Computed values

AgCu₂S₄Sb (space group I4̄2m, tetragonal) by r2SCAN+rVV10 -> volume per atom 21 Å³ per atom
Hf₆Mn₁₁Nb₂ (space group P6̄m2, hexagonal) by DFT (PBEsol) -> volume per atom 14 Å³ per atom
Al₂MnTe₄ (space group P3̄m1, trigonal) by r2SCAN+rVV10 -> volume per atom 30 Å³ per atom
BiB2Se6 (space group P21/c) by r2SCAN+rVV10 -> volume per atom 23 Å³ per atom
Se₃Sn (space group P1, triclinic) by r2SCAN+rVV10 -> volume per atom 27 Å³ per atom
CrGa₃N₃V₅ (space group P31m, trigonal) by DFT (r2SCAN) -> volume per atom 12 Å³ per atom
Cu₂LaPd (space group Cmcm, orthorhombic) by r2SCAN+rVV10 -> volume per atom 19 Å³ per atom
HNO₃Si₂ (space group I4̄2d, tetragonal) by r2SCAN+rVV10 -> volume per atom 17 Å³ per atom
Be3ScN3 (space group P63/mmc) by LAK -> volume per atom 8 Å³ per atom
Fe₄LuSi₂ (space group Pnnm, orthorhombic), non-spin-polarized by DFT (r2SCAN) -> volume per atom 13 Å³ per atom
LaAl7V6O18 (space group R-3) by hybrid DFT (HSE06) -> volume per atom 10 Å³ per atom
RuSbTe₄ (space group C2/m, monoclinic) by r2SCAN+rVV10 -> volume per atom 29 Å³ per atom
N₅NbSrZr₂ (space group C2/m, monoclinic) by DFT (r2SCAN) -> volume per atom 13 Å³ per atom
Ba₂In₂N₄Sn (space group R3̄m, rhombohedral) by DFT (r2SCAN) -> volume per atom 18 Å³ per atom
Mn4Fe5 (space group I4/mmm) by DFT (r2SCAN) -> volume per atom 13 Å³ per atom
ScZrFe4 (space group F-43m) by DFT (r2SCAN) -> volume per atom 15 Å³ per atom
β-CrO₄P by r2SCAN+U -> volume per atom 10 Å³ per atom; vs experiment: CrO4P (Imma): volume = 11.74 Å³/atom (diffraction)
B₂₀P₂₀Si (space group I4̄m2, tetragonal) by DFT (r2SCAN) -> volume per atom 12 Å³ per atom
ClGaHgTe₂ (space group Cm, monoclinic) by r2SCAN+rVV10 -> volume per atom 32 Å³ per atom
AlGa₂Mn (space group P1̄, triclinic) by DFT (r2SCAN) -> volume per atom 15 Å³ per atom
Mn2FeGe (space group I-4m2) by DFT (r2SCAN) -> volume per atom 13 Å³ per atom
As₂CCa₅ (space group P2₁2₁2₁, orthorhombic) by DFT (r2SCAN) -> volume per atom 26 Å³ per atom
CaK₂Sc₂Te₅ (space group R3m, rhombohedral) by DFT (r2SCAN) -> volume per atom 33 Å³ per atom
Li3ZnGaS4 (space group P1), no spin by DFT (r2SCAN) -> volume per atom 19 Å³ per atom
CrGe₂TiVZr (space group P2₁/m, monoclinic) by DFT (r2SCAN) -> volume per atom 16 Å³ per atom
O₄SeSn₂ (space group Imm2, orthorhombic) by r2SCAN+rVV10 -> volume per atom 14 Å³ per atom
S₆Sc₂SrTi (space group P3̄m1, trigonal) by DFT (r2SCAN) -> volume per atom 23 Å³ per atom
Mn₂MoSi (space group Fm3̄m, cubic) by DFT (PBEsol) -> volume per atom 12 Å³ per atom
Br₄NaTl (space group P2₁2₁2₁, orthorhombic) by r2SCAN+rVV10 -> volume per atom 32 Å³ per atom
IrOsTi₃ (space group P4/mmm, tetragonal) by DFT (r2SCAN) -> volume per atom 15 Å³ per atom
Bi₃ScSn₂ (space group Pm, monoclinic) by r2SCAN+rVV10 -> volume per atom 33 Å³ per atom
Ca₃MoO₅ (space group P2₁/c, monoclinic) by DFT (r2SCAN) -> volume per atom 13 Å³ per atom